First-principles data

Cd2Bi [P6/mmm], on the lattice of In2Bi by RPBE+SOC -> average Fermi velocity 6.488 10⁵ m/s
Al5Ti3 [Pmmm, #47], -1.5% biaxial strain in the (001) plane by EAM (force field) -> mean atomic volume 16.4 Å³/atom
GeCrTe3 [R-3, #148], -2% biaxial strain in the (0001) plane by DFT-LDA -> net spin moment 0.60 μB per atom; vs lab value: GeCrTe3 (R-3): net moment = 0.6 μB/atom (roughly, at 2 K, by SQUID magnetometry, on a single crystal)
cadmium dichloride, 2D slab by DFT (PBEsol) (remark: without LO-TO splitting) -> highest optical phonon frequency at Γ 234 cm-1
HfTiS2Se2, sheet by DFT (PBE) -> E_vac − E_CBM 5.39 eV
Zn4CdMg3O8 [Pm, #6] by SevenNet-l3i5 (machine-learned potential) -> ΔH_f -1.80 eV/atom
MnCd3S4 [Amm2, #38] by DFT (PBE) -> calculated bandgap energy 0.55 eV
SnHf2SiO8 [P-1, #2], -0.5% biaxial strain in the (010) plane by DFT (PBEsol) -> calculated minimum direct band gap 2.990 eV
CaBeO4 [P21/c] by MACE-MPA-0+D3(BJ) (machine-learned potential) -> ΔH_f -1.73 eV/atom
FeScLa2O6 [R-3, #148], at 20 GPa by PBEsol+U -> net spin moment 0.50 μB per atom
ScInGa2O6 [R3] by DFT (PBEsol) -> electron effective mass 0.28 m_e
PbSi7 [R3m, #160] by DFT (PBE) -> density of states within about 0.2 eV of the Fermi energy 0.133 states/eV per atom
Sc2C2IBr, 2D slab by DFT (PBEsol) -> density of states within about 0.2 eV of the Fermi energy 0.332 states/eV per atom
Co3FeSi4 [R3] by DFT (PBE) -> density of states within about 0.2 eV of the Fermi energy 0.624 states/eV per atom, spin polarization ratio near the Fermi energy -53.76 %, largest atomic spin magnetic moment 0.460 μ_B
In2MnO4 [Fd-3m, #227], +0.75% biaxial strain in the (001) plane by DFT (PBE) (remark: without LO-TO splitting) -> highest optical phonon frequency at Γ 521 cm-1
Sr2NaSiI [P4mm, #99], +2.25% shear strain between [100] and [001] by PET-MAD-S 1.6 (machine-learned potential) -> E(ε) − E(0) 0.203 meV atom⁻¹, stress in shear 0.080 GPa
titanium orthosilicate [F222, #22] by r2SCAN meta-GGA (remark: doubtful: it includes the strain energy of another functional's geometry) -> ΔH_f -3.12 eV/atom
Ni2LaP2 [I4/mmm, #139], +3.6% shear strain between [110] and [001] by DFT (PBE) -> average nearest-neighbor distance 2.448 angstrom, shortest bond length from Ni to its first coordination sphere 2.294 angstrom, longest Ni–X distance (X = first-shell neighbor) 2.329 angstrom
Zn6SeS2Te3 [P31m, #157], +1.6% biaxial strain in the (0001) plane, other dimensions held by r2SCAN meta-GGA -> calculated bandgap energy 0.84 eV
TaRe2S5Se, sheet, +1.2% uniaxial strain in its plane, at right angles to a shortest lattice vector by SevenNet-l3i5 (machine-learned potential) -> E(ε) − E(0) 0.987 meV atom⁻¹, uniaxial stress (tension positive) 0.889 N/m
rhodochrosite (MnCO3) [R-3c], -1% biaxial strain in the (10-10) plane by r2SCAN meta-GGA -> calculated bandgap energy 3.31 eV
V2HfTa2C5 [Immm], -0.8% biaxial strain in the (010) plane by r2SCAN meta-GGA -> mean atomic volume 10.4 Å³/atom
WMo3S8 [Pmm2], +1% biaxial strain in the (010) plane by rev-vdW-DF2 -> mean atomic volume 18.2 Å³/atom
Ge2As2Te5 [P-3m1, #164], +0.8% biaxial strain in the (0001) plane by rev-vdW-DF2 -> lattice parameter a 4.182 angstrom, length of lattice vector c 16.53 angstrom, mass density 6.187 g/cm3, average nearest-neighbor distance 2.925 angstrom, shortest bond length from As to its first coordination sphere 2.866 angstrom, longest As–X distance (X = first-shell neighbor) 3.036 angstrom; vs lab value: unstrained Ge2As2Te5 (trigonal, P-3m1): a = 4.084, c = 17.01 Å, density = 6.3 g/cm³ (X-ray density)
SnHfSi2O8 [I-4m2, #119] by mBJ -> electron effective mass 0.50 m_e
Al4Sb3As [P-43m, #215] by PET-OMat-S (machine-learned potential) -> minimum optical phonon frequency ω_min at the Γ point (imaginary modes negative) 66.83 cm-1
PtVSSe3 [P3m1, #156], +3% shear strain between [1-100] and [0001] by DFT (PBEsol) -> density of states within about 0.2 eV of the Fermi energy 0.459 states/eV per atom, spin polarization ratio near the Fermi energy 75.82 %, largest atomic spin magnetic moment 1.759 μ_B
Co2RuPtCu4 [P4mm] by DFT-LDA -> net spin moment 0.21 μB per atom
Sn2S2SeTe [P3m1, #156] by PBE+D3(BJ) -> density of states within about 0.2 eV of the Fermi energy 0.274 states/eV per atom
NbSrO2Te [P4/mmm, #123] by MACE-MPA-0 (machine-learned potential) -> ΔH_f -1.82 eV/atom
Li3BiS3 [R3c] by DFT (PBEsol) -> lattice parameter a 10.78 angstrom, length of lattice vector c 8.052 angstrom, mass density 4.010 g/cm3, average nearest-neighbor distance 2.427 angstrom, shortest bond length from S to its first coordination sphere 2.402 angstrom, longest S–X distance (X = first-shell neighbor) 2.577 angstrom
CdCoO2 [R-3m], -2.4% biaxial strain in the (11-20) plane by DFT (PBEsol) -> net spin moment 0.76 μB per atom